First-principles data

Al5 C3 N1 (P63mc) by DFT (LDA) → volume 11.1 Å³/atom; vs expt.: volume 11.22 Å³/atom (diffraction)
Ag1 H3 K1 (I4/mmm) by PET-MAD-S 1.6 (machine-learned potential) → volume 13.4 Å³/atom
Ga2 In1 La1 Pt1 (F222) by DFT-PBEsol → volume 20.3 Å³/atom
Ge1 Te2 (P-3m1) by rVV10 → volume 29.4 Å³/atom
ordered Hf0.25Zr0.75Se1.5Te0.5 (P3m1), biaxially strained by +0.75% in the (0001) plane by r²SCAN+D3(BJ) → volume 27.1 Å³/atom
V1 W3 (Immm) by DFT-r2SCAN → volume 15.2 Å³/atom
TaMo5 (Cmmm), +1% biaxial strain in the (001) plane by DFT-r2SCAN → volume 16.1 Å³/atom
ordered Sn0.25Ge0.5Si0.25O2 (Cmmm) by DFT (LDA) → volume 9.4 Å³/atom
ordered Hf0.5Zr0.5Ni2B2 (Cmmm) by PET-MAD-S 1.6 (machine-learned potential) → volume 10.2 Å³/atom
SiS2 (Pna21) by r²SCAN+D4 → volume 21.5 Å³/atom; vs expt.: SiS2 (I-42d): volume 21.34 Å³/atom (diffraction)
Ag3H2F (I4/mmm) by DFT-PBEsol → volume 12.6 Å³/atom
Hf3TaS6Se2 (C2/m) by rVV10 → volume 22.7 Å³/atom
Pb5Sn3 (R3m) by DFT-PBEsol → volume 38.9 Å³/atom
Mo4 Nb3 W1 (P4/mmm) by DFT-r2SCAN → volume 16.4 Å³/atom
CaZn2N2 (P-3m1) by DFT (LDA) → volume 11.6 Å³/atom
Pt (P63/mmc) by DFT-r2SCAN → volume 15.3 Å³/atom; vs expt.: Pt (Fm-3m): volume 15.08 Å³/atom (diffraction)
K1 N1 O3 (Pmmn) by DFT-r2SCAN → volume 13.5 Å³/atom; vs expt.: K1 N1 O3 (R3m): volume 15.92 Å³/atom (diffraction)
Sr2PtAl (R3m), +2% uniaxial strain along [11-20] by optB88-vdW → volume 33.7 Å³/atom
In1 Pb1 (Fddd) by DFT-PBEsol → volume 28.0 Å³/atom
Pd3 Pt2 (I4/mmm), biaxially strained by +0.5% in the (110) plane by r²SCAN-L → volume 15.4 Å³/atom
Cs1 Na1 S1 (P-6m2) by DFT-HSE06 → volume 32.6 Å³/atom; vs expt.: Cs1 Na1 S1 (P4/nmm): volume 30.43 Å³/atom (diffraction)
Au1 C2 Ca1 (Amm2) by DFT-HSE06 → volume 15.3 Å³/atom
antiperovskite Ca3PbO by DFT-HSE06 → volume 22.8 Å³/atom; vs expt.: volume 22.77 Å³/atom (diffraction)
InGa2Sb3 (I-4m2) by DFT-r2SCAN → volume 30.9 Å³/atom